PBE run on wurtzite magnesium telluride (space group P6₃mc), +2% biaxial strain in the (0001) plane, other dimensions held finished: calculated smallest direct gap = 2.128 eV; vs experiment: unstrained MgTe (β, wurtzite, P63mc): band gap 3.49 eV (direct)
MS2 run on LaYH₆O₆ (space group P6̄), +1.2% biaxial strain in the (0001) plane finished: calculated smallest direct gap = 4.042 eV
PBE0@PBE run on zinc carbonate (space group R3̄c), on the lattice of CdCO3 finished: calculated smallest direct gap = 5.580 eV
HSE06@PBE run on Mg₂Cd₂SSeTe₂ (space group Pmm2) finished: calculated smallest direct gap = 1.839 eV
PBE0@PBE run on MgZnSe2 (space group P63mc) finished: calculated smallest direct gap = 3.541 eV
optB88-vdW run on Mo₂S₃Se (space group P3̄m1) finished: calculated smallest direct gap = 1.595 eV
LDA run on InGaPAs (space group R3m) finished: calculated smallest direct gap = 0.285 eV
PBEsol run on Zn₂SSe (space group Cm), -1% biaxial strain in the (100) plane finished: calculated smallest direct gap = 1.576 eV
GW (G₀W₀@PBE) run on Ga₂AlAs₃ (space group P3m1) finished: calculated smallest direct gap = 0.936 eV
LAK run on Mg₃ZnO₄ (space group R3m) finished: calculated smallest direct gap = 3.217 eV
LDA run on Mg₃GeO₄ (space group Cmmm) finished: calculated smallest direct gap = 2.277 eV
optB88-vdW run on ScGaN₂ (space group R3̄m), -0.5% biaxial strain in the (10-10) plane finished: calculated smallest direct gap = 2.685 eV
PBEsol+D3(BJ) run on bismuth(III) sulfide, two-dimensional structure finished: calculated smallest direct gap = 1.565 eV
HSE06 run on Pb₃ZrTi₂O₉ (space group Pm), -1.5% uniaxial strain along [010], other dimensions held finished: calculated smallest direct gap = 3.521 eV
r2SCAN+D3(BJ) run on α-quartz silica, +1% biaxial strain in the (0001) plane finished: calculated smallest direct gap = 6.703 eV; vs experiment: unstrained SiO2 (P42/mnm): optical gap 8.75 eV (single crystal, 290 K, optical absorption threshold)
PBE run on TiWO₅ (space group Pmn2₁), +0.5% biaxial strain in the (001) plane finished: calculated smallest direct gap = 1.966 eV
PBEsol run on HgZnF₄ (space group Cmmm) finished: calculated smallest direct gap = 1.306 eV
r²SCAN run on příbramite (CuSbSe2) (space group Pnma) finished: calculated smallest direct gap = 0.767 eV
optB88-vdW run on matlockite-type bismuth oxide bromide, +0.75% uniaxial strain along [100] finished: calculated smallest direct gap = 2.241 eV; vs experiment: unstrained BiOBr (P4/nmm): smallest direct gap 3.0 eV (293 K, optical absorption)
PBEsol run on rutile ZnF2 (space group P42/mnm), -1.5% uniaxial strain along [001] finished: calculated smallest direct gap = 3.448 eV; vs experiment: unstrained ZnF2 (P42/mnm): band gap 7.0 eV
HSE06@PBE run on W₃MoO₁₂ (space group I4mm), +1.6% uniaxial strain along [001] finished: calculated smallest direct gap = 1.988 eV
HSE06@PBE run on InGa₇Se₈ (space group P3m1), +2.4% shear strain between [1-100] and [0001] finished: calculated smallest direct gap = 1.515 eV
HSE06@PBE run on Mo₂SSe₃ (space group P2/m) finished: calculated smallest direct gap = 1.669 eV
PBEsol run on lead(II) oxide (space group Pmn2₁), on the lattice of SnO finished: calculated smallest direct gap = 1.566 eV; vs experiment: unstrained PbO (P4/nmm): smallest direct gap 2.84 eV (300 K, optical absorption)